Simulation summary

We ran TASK on GaBAs2 in R3m (at 2.5 GPa) and found that its calculated smallest direct gap is 0.980 eV.
When Ag2B2TeS2Se in C2 is calculated with LDA+SOC, the calculated smallest direct gap is 1.310 eV.
When SiBr3 in R-3 (at 1 GPa) is calculated with evGW@r²SCAN, the calculated smallest direct gap is 7.495 eV.
When rhombohedral Al2As5In3 in R3m, No. 160 (pressurized to 4 GPa) is calculated with hybrid DFT (HSE06), the calculated smallest direct gap is 1.334 eV.
When Rb2H2SSe in Pm is calculated with revPBE0, the calculated smallest direct gap is 4.828 eV.
We ran B1WC on Ga2AsSb in P-4m2 (+2.25% biaxial strain in the (001) plane, other dimensions held) and found that its calculated smallest direct gap is 0.409 eV. Measurements on unstrained GaAs0.5Sb0.5 (alloy, F-43m) find a band gap of 0.81 eV.
We ran DD-r²SCANH on tetragonal MgSe2Zn in P-4m2, No. 115 (shear strain of +1.5% between the [100] and [001] directions) and found that its calculated smallest direct gap is 3.382 eV.
We ran vdW-DF2 on monoclinic Li5O5V in C2/m, No. 12 (keeping the Li5NbO5 lattice) and found that its calculated smallest direct gap is 1.436 eV.
We ran hybrid DFT (HSE06) on trigonal BeCd2S3 in P-3m1, No. 164 and found that its calculated smallest direct gap is 2.014 eV.
We ran evGW@r²SCAN on CsRb2YI6 in R3 and found that its calculated smallest direct gap is 6.736 eV.
We ran DD-r²SCANH on cubic perovskite Cl3MgRb and found that its calculated smallest direct gap is 8.296 eV.
We ran HSE06@PBE on cubic CdCl3Cs in Pm-3m, No. 221 and found that its calculated smallest direct gap is 3.611 eV. Measurements on CdCl3Cs (P63/mmc) find an optical gap of 4.75 eV (optical absorption).
When rhombohedral N4Zr3 in R-3m, No. 166 (ε_biax = -0.8% in the (0001) plane) is calculated with evGW0@r²SCAN, the calculated smallest direct gap is 1.736 eV. In experiments on unstrained N4Zr3 (cubic (c-N4Zr3), I-43d), the band gap is 1.6 eV.
We ran r²SCAN0 on Na2LaYSe4 in P2/m and found that its calculated smallest direct gap is 3.783 eV.
We ran hybrid DFT (HSE06) on rhombohedral KNbO3 and found that its calculated smallest direct gap is 4.642 eV.
When cubic Cl6Rb2S in Fm-3m, No. 225 (+1% strain applied along the [111] axis) is calculated with hybrid DFT (HSE06), the calculated smallest direct gap is 3.088 eV.
When zinc-blende GaSb in F-43m (+3.6% shear strain between [001] and [110]) is calculated with hybrid DFT (HSE06), the calculated smallest direct gap is 0.664 eV. Experiment gives unstrained GaSb (zincblende, F-43m) a band gap of 0.73 eV (300 K).
We ran hybrid DFT (HSE06) on monoclinic Ba2Br2HgO2 in C2/m, No. 12 (+1.2% strain applied along the [001] axis) and found that its calculated smallest direct gap is 5.127 eV.
When InGaAl2N4 in I-4 is calculated with DD-r²SCANH, the calculated smallest direct gap is 3.804 eV.
When monoclinic MgO8P2Sn in C2/m, No. 12 is calculated with DD-RSH-CAM, the calculated smallest direct gap is 7.502 eV.
We ran WC on trigonal BiLaO6Ti in P312, No. 149 and found that its calculated smallest direct gap is 1.833 eV.
We ran DD-r²SCANH on cubic AlCl6Cs2Li in Fm-3m, No. 225 (ε_biax = +0.75% in the (111) plane) and found that its calculated smallest direct gap is 7.307 eV.
We ran DSH on hexagonal Ga2STe in P63mc, No. 186 and found that its calculated smallest direct gap is 1.776 eV.
We ran HSE12 on elpasolite Cs2I6NaY and found that its calculated smallest direct gap is 4.563 eV. Experiment gives Cs2I6NaY (P21/c) an optical gap of 3.65 eV (powder, diffuse reflectance).
We ran GW (G₀W₀@HSE06) on Ba2PtO4 in Cmmm and found that its calculated smallest direct gap is 3.034 eV.
When monoclinic WO3 in P21/c (+3% uniaxial strain along [010]) is calculated with r²SCAN0+SOC (remark: doubtful: the cells may differ in a second way, such as a distortion that only some of them made, so their differences needn't come from the stated change), the calculated smallest direct gap is 3.702 eV, the E_strain is -0.614 meV per atom and the axial stress under uniaxial loading (tensile positive) is 0.613 GPa. Experimentally, unstrained WO3 (P21/c) has a smallest direct gap of 3.5 eV (direct optical gap, photoelectrochemical).
We ran hybrid DFT (HSE06) on triclinic Cs2Sb2SeTe3 in P1, No. 1 and found that its calculated smallest direct gap is 2.046 eV.
When rhombohedral HfMgO3 in R-3, No. 148 is calculated with DFT (PBEsol), the calculated smallest direct gap is 5.026 eV.
When MgZn2Se3 in P31m (on the lattice of MgZn2S3) is calculated with hybrid DFT (HSE06), the calculated smallest direct gap is 3.356 eV.
When Cu2HgBrCl2I in P1 (-0.8% biaxial strain in the (001) plane) is calculated with hybrid DFT (HSE06), the calculated smallest direct gap is 1.783 eV, the E_strain is 0.258 meV per atom and the average in-plane stress (tensile positive) is -0.179 GPa.
We ran hybrid DFT (HSE06) on monoclinic BeHg4Se4Te2Zn in Cm, No. 8 (pressurized to 4 GPa) and found that its calculated smallest direct gap is 0.661 eV.
We ran r²SCAN+D4 on monoclinic Cs5F2H3 in C2/m, No. 12 (ε_biax = -1.2% in the (001) plane) and found that its calculated smallest direct gap is 3.244 eV.